DFT results

| compound | space group | case | measured | method | remark | result |
|---|---|---|---|---|---|---|
| B19 PtTi (100) surface | - | t_film = 6.9 Å | - | DFT-PBEsol | - | DOS near EF (about ±0.2 eV) 1.250 states/eV per atom |
| SnGeO4 | Pnc2 | neutral Ge-on-Sn antisite, 24-atom cell, from the pure elements | - | DFT-PBEsol | - | formation energy 0.21 eV |
| NiWO4 | P2/c | - | ordered moment = 2.25 μB (for Ni, by neutron diffraction, on a single crystal) | DFT-PBEsol | - | maximum site-projected spin moment 1.506 Bohr magnetons |
| wurtzite cadmium sulfide | - | - | volume = 25.12 Å³/atom (diffraction) | r²SCAN+rVV10 | - | cell volume per atom 25.0 Å³ per atom |
| lithium gallium aluminum oxide (Li2GaAlO4) | C2/m, no. 12 | (010) surface, t_film = 5.8 Å | - | HSE06@PBE | - | computed VBM–CBM gap 4.78 eV |
| platinum palladium silicide (PtPdSi2) | Pmc2_1, no. 26 | (010) surface, t_film = 18.2 Å | - | DFT-PBEsol | - | workfunction 4.69 eV |
| GeLi4O6Si (010) surface | Cm, no. 8 | t_film = 9.5 Å | - | rigid-ion Morse (force field) | - | surface formation energy 0.77 J m-2 |
| In2Sb2Se5Te | - | 2D form | - | DFT-r2SCAN | doubtful | ionization potential 5.91 eV |
| chalcopyrite copper gallium diselenide (110) surface | - | t_film = 7.9 Å | - | rVV10 | doubtful: it includes the strain energy of another functional's geometry | surface formation energy 0.52 J m-2 |
| As3Cd2PSn2 | C2, no. 5 | - | - | DFT-PBEsol | - | energy relative to the composition-weighted average of CdSnP2 and CdSnAs2 in their I-42d forms 1.963 meV atom⁻¹ |
| tungsten sulfoselenide | - | 2D form | - | HSE06@PBE | doubtful | ionization potential 5.63 eV |
| Cd2S3SeZn2 | Fmm2, no. 42 | - | - | PET-OMat-S (machine-learned potential) | - | E_form -0.70 eV/atom |
| fluorite calcium fluoride | - | - | band gap = 12.6 eV | HSE06@PBE | - | computed largest Eg near the Fermi energy 9.215 eV; computed energy separation between the highest filled and lowest empty states 9.215 eV |
| In2SSe | P6_3mc, no. 186 | 2D form, thickness 1 layer | - | PBE+D3(BJ) | - | E_form -0.46 eV/atom |
| lithium tantalum niobium oxide (Li4Ta3NbO12) | R3, no. 146 | - | - | DFT-PBEsol | doubtful | effective mass of electrons 1.14 m_e |
| CHfN2Ti2 | Imm2, no. 44 | - | - | DFT-r2SCAN | - | cell volume per atom 10.5 Å³ per atom |
| Al6P5As | Pm | neutral Al vacancy (site 2 of 6), 24-atom cell | - | RPBE | doubtful: the moment doesn't fit the electron count, so bands are partly filled on this k-mesh | total spin moment per cell 0.662 Bohr magnetons; maximum site-projected spin moment 0.312 Bohr magnetons |
| C54-titanium disilicide (001) surface | - | t_film = 6.4 Å | TiSi2 (Fddd): work function = 3.95 eV | DFT-PBEsol | - | workfunction 3.85 eV |
| CdFPPb | P4/nmm, no. 129 | neutral Cd-on-Pb antisite defect, 32-atom simulation cell | - | DFT (LDA) | - | computed largest Eg near the Fermi energy 0.341 eV; computed energy separation between the highest filled and lowest empty states 0.341 eV |
| beta-silicon nitride | - | neutral missing Si atom, 28-atom simulation cell | - | DFT-PBEsol | doubtful: the moment doesn't fit the electron count, so bands are partly filled on this k-mesh | total spin moment per cell 3.695 Bohr magnetons; maximum site-projected spin moment 0.652 Bohr magnetons |
| CuAl intermetallic | - | slab cut parallel to the (110) plane, thickness of about 10 Å, with substitution of the outermost Al by Au | - | DFT-PBE | - | DOS near EF (about ±0.2 eV) 0.321 states/eV per atom |
| C2Hf3Si2Zr | Pm, no. 6 | - | - | DFT-r2SCAN | - | ρ_calc 10.29 g/cm^3; mean distance to the closest neighbouring atom 2.352 Å; cell parameter a 5.011 Å; cell length b 3.403 Å; c 6.691 Å; β angle of the conventional unit cell 90.13 ° |
| C40 niobium disilicide (0001) surface | - | t_film = 10.9 Å | - | DFT-PBE | - | DOS near EF (about ±0.2 eV) 0.746 states/eV per atom |
| Ga4AlAs5 | I-4 | (100) surface, 4.5 Å film | - | DFT-PBEsol | - | surface formation energy 1.09 J m-2 |
| CrWMo2O12 | P4 | - | - | DFT-r2SCAN | doubtful: the gap is so narrow that the bands may be crossed or inverted | computed VBM–CBM gap 0.04 eV |
| AlAsGa3P3 | R3m, no. 160 | neutral missing P atom (site 2 of 3), 32-atom host supercell, chemical potentials taken from the elemental phases | - | DFT-PBEsol | - | formation energy 3.14 eV |
| rutile tin dioxide (100) surface | P4_2/mnm, no. 136 | t_film = 9.5 Å | SnO2 (P42/mnm): ionisation energy = 7.9 eV (valence band maximum relative to vacuum) | HSE06@PBE | - | ionization potential 9.40 eV |
| ThCr2Si2-type As2BaRh2 (101) surface | - | t_film = 3.8 Å | - | r²SCAN+rVV10 | - | workfunction 4.37 eV |
| cesium yttrium cadmium nitride (CsYCdN2) | P222, no. 16 | - | - | optB88-vdW | - | E_form -0.59 eV/atom |
| Br3I3Rb2S | R3m, no. 160 | - | - | DFT-PBEsol | doubtful | mean high-frequency relative permittivity 6.694; polarization-averaged long-wavelength refractive index 2.587 |
| cesium copper niobium selenide (Cs2CuNbSe4) | Fddd, no. 70 | - | - | DFT-HSE06 | - | computed VBM–CBM gap 2.56 eV |
| MnP-type palladium monogermanide (010) surface | Pnma, no. 62 | t_film = 5.4 Å | - | DFT-PBE | - | workfunction 4.38 eV |